Calculated properties

Formula  Symmetry  System  Method  Remark  Result  measured
rhombohedral ordered MgGe₀.₅Si₀.₅O₃  R3  -  GLLB-SC  -  theoretical widest band gap in the vicinity of the Fermi level 7.276 eV; theoretical occupied-unoccupied gap 7.276 eV  -
willemite-II Si₃N₄  I4̄3d  C_{N}, 1 in 16  PBE0@PBE  doubtful  theoretical widest band gap in the vicinity of the Fermi level 2.977 eV  undoped Si3N4 (amorphous): band gap = 5.0 eV (298 K)
monoclinic NaPSe₂  C2/m  -  HSE06@PBE  -  theoretical widest band gap in the vicinity of the Fermi level 1.142 eV; theoretical occupied-unoccupied gap 1.142 eV  -
Ag3ClBr2  P-3m1  Mg substituting for Ag (next to 3 Br and 3 Cl), 1 in 12  r²SCAN  -  theoretical widest band gap in the vicinity of the Fermi level 1.065 eV; theoretical occupied-unoccupied gap 0.000 eV  -
B2PN  P-4m2  -  PBE0  -  theoretical widest band gap in the vicinity of the Fermi level 2.108 eV; theoretical occupied-unoccupied gap 2.108 eV  -
trigonal ordered In₀.₂₅Ga₀.₇₅S  P3m1  V_{S}⁰ (site 3 of 4), 32-atom cell  r2SCAN+D4  -  theoretical widest band gap in the vicinity of the Fermi level 0.637 eV; theoretical occupied-unoccupied gap 0.637 eV  -
tetragonal Sc₂AsPO₈  I4̄m2  -  HSE  -  theoretical widest band gap in the vicinity of the Fermi level 6.068 eV; theoretical occupied-unoccupied gap 6.068 eV  -
rhombohedral ordered AlP₀.₅As₀.₅  R3m  Zn_{Al} (next to 3 As and 1 P), under -1% of biaxial strain in the (0001) plane ({111} on the underlying cubic axes), 1 in 14  GGA-PBE  -  theoretical widest band gap in the vicinity of the Fermi level 1.244 eV; theoretical occupied-unoccupied gap 0.000 eV  -
monoclinic TaNbO₅  Pm  -  LAK  -  theoretical widest band gap in the vicinity of the Fermi level 2.301 eV; theoretical occupied-unoccupied gap 2.301 eV  -
tetragonal ZnSnP₂  P4̄m2  Zn_{Sn}⁰, 32-atom cell  PBEsol+D3(BJ)  -  theoretical widest band gap in the vicinity of the Fermi level 0.391 eV; theoretical occupied-unoccupied gap 0.000 eV  undoped ZnSnP2 (chalcopyrite, I-42d): band gap = 1.6 eV
wurtzite CdS  -  Sᵢ⁰, under -1.6% of biaxial strain in the (0001) plane, 36-atom cell  HSE  -  theoretical widest band gap in the vicinity of the Fermi level 1.781 eV; theoretical occupied-unoccupied gap 1.781 eV  undoped CdS (P63mc): band gap = 2.58 eV (at 1.3 K)
monoclinic ordered KMgSb₀.₅As₀.₅  C2/c  Se_{As}, 1 in 4  HSEsol  -  theoretical widest band gap in the vicinity of the Fermi level 1.623 eV; theoretical occupied-unoccupied gap 0.000 eV  -
hexagonal ZnTe  P6₃mc  V_{Zn}⁰, 36-atom cell  GGA-PBE  -  theoretical widest band gap in the vicinity of the Fermi level 1.359 eV; theoretical occupied-unoccupied gap 0.000 eV  ZnTe (P63mc): band gap = 2.3 eV (nanostructure, micro-photoluminescence of single nanowires at room temperature)
Rb4STe  R-3m  -  GGA-PBEsol  -  theoretical widest band gap in the vicinity of the Fermi level 1.709 eV; theoretical occupied-unoccupied gap 1.709 eV  -
monoclinic YSc₂AlN₄  P2/m  Sr_{Sc} (site 2 of 2), 1 in 8  GGA-PBE  doubtful: the cells may differ in a second way, such as a distortion that only some of them made, so their differences needn't come from the stated change  theoretical widest band gap in the vicinity of the Fermi level 0.456 eV  -
tetragonal Ga₄NP₃  P4̄m2  P_{N}⁰, 32-atom cell  r²SCAN  -  theoretical widest band gap in the vicinity of the Fermi level 0.977 eV; theoretical occupied-unoccupied gap 0.977 eV  -
cubic ordered Zn₀.₂₅Cd₀.₇₅Se  P4̄3m  Hᵢ⁰, 32-atom cell  PBE+D3(BJ)  -  theoretical widest band gap in the vicinity of the Fermi level 0.655 eV; theoretical occupied-unoccupied gap 0.000 eV  -
BiSbSe₃  -  Sb_{Se}⁰ (next to 3 Sb) in a sheet, under +1.5% of biaxial strain in its plane, 35-atom cell  HSE  -  theoretical widest band gap in the vicinity of the Fermi level 0.635 eV; theoretical occupied-unoccupied gap 0.174 eV; highest spin magnetic moment among all atomic sites 0.115 μ_B  -
monoclinic GaB₄P₅  Cm  Te_{P} (site 3 of 5), 1 in 15  MS2  -  theoretical widest band gap in the vicinity of the Fermi level 0.735 eV; theoretical occupied-unoccupied gap 0.000 eV  -
hexagonal Ga₂AlP₃  P6₃mc  Se_{P} (next to 3 Al and 1 Ga), 1 in 18  GGA-PBE  -  theoretical widest band gap in the vicinity of the Fermi level 1.311 eV; theoretical occupied-unoccupied gap 0.000 eV  -
P  -  Sb_{P} in a sheet, 1 in 32  r2SCAN+rVV10  -  theoretical widest band gap in the vicinity of the Fermi level 2.000 eV; theoretical occupied-unoccupied gap 2.000 eV  -
hexagonal Hf₂N₂S  P6₃/mmc  F_{S}, 1 in 6  HSEsol  -  theoretical widest band gap in the vicinity of the Fermi level 1.639 eV; theoretical occupied-unoccupied gap 0.000 eV  -
monoclinic ordered Cd₀.₆Hg₀.₂Zn₀.₂Te  Cm  In_{Cd} (site 3 of 3), 1 in 9  r2SCAN+D3(BJ)-ATM  -  theoretical widest band gap in the vicinity of the Fermi level 0.783 eV; theoretical occupied-unoccupied gap 0.000 eV  -
triclinic GaAlS₃  P1̄  -  GGA-PBEsol  -  theoretical widest band gap in the vicinity of the Fermi level 1.305 eV; theoretical occupied-unoccupied gap 1.305 eV  -
α-Ge₃N₄  -  -  HSE06@PBE  -  theoretical widest band gap in the vicinity of the Fermi level 3.386 eV; theoretical occupied-unoccupied gap 3.386 eV  -
tetragonal LiCuIn₂Te₄  I4̄  under +2% of biaxial strain in the (001) plane  HSE  -  theoretical widest band gap in the vicinity of the Fermi level 1.453 eV; theoretical occupied-unoccupied gap 1.453 eV  -
triclinic Bi₃Sb₃Se₄Te₅  P1  P_{Se} (next to 3 Bi), 1 in 8  PBEsol+D3(BJ)  -  theoretical widest band gap in the vicinity of the Fermi level 0.216 eV; theoretical occupied-unoccupied gap 0.000 eV  -
TlBiS2  R-3m  neutral Bi-on-Tl antisite, 28-atom cell  revPBE  -  theoretical widest band gap in the vicinity of the Fermi level 0.394 eV; theoretical occupied-unoccupied gap 0.000 eV  undoped TlBiS2 (R-3m): band gap = 0.4 eV
orthorhombic Li₃NbS₂Te₂  Cmm2  -  HSE06@PBE  -  theoretical widest band gap in the vicinity of the Fermi level 2.104 eV; theoretical occupied-unoccupied gap 2.104 eV  -
Na2PdC2  P-3m1  Sr substituting for Na, under -1.2% of biaxial strain in the (0001) plane (on the ordered crystal's own axes), 1 in 12  r²SCAN  -  theoretical widest band gap in the vicinity of the Fermi level 1.040 eV; theoretical occupied-unoccupied gap 0.000 eV  undoped Na2PdC2 (P-3m1): smallest direct gap = 2.09 eV (powder, diffuse reflectance)
rhombohedral InScZnO₄  R3m  -  HSE  -  theoretical widest band gap in the vicinity of the Fermi level 3.425 eV; theoretical occupied-unoccupied gap 3.425 eV  -
BiTeI  P63mc  S substituting for I, 1 in 8  PBE+D3  doubtful: the moment doesn't fit the electron count, so bands are partly filled on this k-mesh  theoretical widest band gap in the vicinity of the Fermi level 1.278 eV; theoretical occupied-unoccupied gap 0.000 eV  undoped BiTeI (P3m1): optical gap = 0.46 eV (light polarised E parallel to c, possibly direct transition)